Simulation summary

Crystal; Space group; System; Functional; Remark; Result; experiment
BaPbTi2O6; Pmm2; -; GGA-PBEsol; -; "mass per unit volume 7.044 g/cm^3; mean nearest-neighbour distance 2.038 Å; a-axis lattice constant 3.927 Å; unit-cell edge length b 7.843 Å; lattice constant c 4.105 Å; average distance from the Ti site to its 6 nearest neighbors 2.002 Å"; -
ordered PtSi0.25Ge0.75; Pm, monoclinic; -1.2% biaxial strain in the (001) plane; GGA-PBEsol; -; calculated band-gap energy 0.00 eV; -
ordered WS1.5Se0.5; P-3m1, trigonal; -; DFT-LDA; doubtful: it includes the strain energy of another functional's geometry; energy relative to the P3m1 ordering 1.106 meV per atom; -
MoN2Nb; P4/mmm, tetragonal; on the lattice of ZrNbN2; GGA-PBEsol; -; "mean nearest-neighbour distance 2.227 Å; average distance from the Mo site to its 6 nearest neighbors 2.228 Å"; -
BiSi3; Im-3m, cubic; -1% biaxial strain in the (001) plane; SevenNet-0 (machine-learned potential); -; average volume per atom 20.4 Å^3/atom; -
BrSbSr; Fmmm, orthorhombic; -; SevenNet-0 (machine-learned potential); -; ΔHf -1.28 eV atom⁻¹; -
wurtzite CdSe; P63mc; -; Stillinger-Weber (force field); -; average volume per atom 27.7 Å^3/atom; volume = 28.05 Å³/atom (diffraction)
Sb2SeTe2; -; atomically thin sheet, +4% biaxial strain in its plane; HSE06@PBE; -; IP 5.30 eV; -
FeH6Sn2; Fm-3m, cubic; -; r²SCAN; doubtful: it includes the strain energy of another functional's geometry; ΔHf 0.36 eV atom⁻¹; -
ClIn2Sb; R-3m, rhombohedral; at 2 GPa; GGA-PBE; -; average volume per atom 29.0 Å^3/atom; -
CN2Ti2Zr; I4/mmm, tetragonal; -4.5% biaxial strain in the (110) plane, other dimensions held; r²SCAN; -; calculated band-gap energy 0.00 eV; -
BaHf2O6Sr; Amm2, orthorhombic; -; SevenNet-0+D3(BJ) (machine-learned potential); -; average volume per atom 14.3 Å^3/atom; -